Computed values

At the r²SCAN level, Hf2ZrCP [R3m] shows an E$_{form}$ of -0.9 eV atom⁻¹.

According to non-SCC DFTB+LJ (tight binding), a sheet of BN (+2.4% uniaxial strain along a shortest lattice vector, other dimensions held) has a ΔE vs. the undeformed cell of 13.89 meV atom⁻¹ and a σ$_{2D}$ (uniaxial, tensile positive) of 6.504 N/m.

In the lab, Mo (Im-3m) shows a volume of 15.58 Å³/atom (diffraction). At the MACE-MPA-0 (machine-learned potential) level, Mo shows a volume of 16 A^3/atom.

According to SevenNet-l3i5 (machine-learned potential), ordered AlP$_{0.8}$As$_{0.2}$ [Imm2] has a volume of 21 A^3/atom.

According to PBE, CoNi2RhAl4 [Fmm2] (remark: doubtful: it includes the strain energy of another functional's geometry) has an E − E(Pmmm ordering) of 4.328 meV atom⁻¹.

At the revPBE+D3(BJ) level, CsCl-type LiPb shows a bulk modulus B of 39 GPa.

At the PBEsol level, YScSi$_2$O$_7$ [C2] (under uniaxial strain of +2% in the [100] direction) (remark: without LO-TO splitting) shows a highest phonon wavenumber at q = 0 (without LO–TO splitting) of 1019 cm^-1.

At the PET-OMAD-S (machine-learned potential) level, GeSi3 [Pmm2] (at 1 GPa) shows a volume of 20 A^3/atom.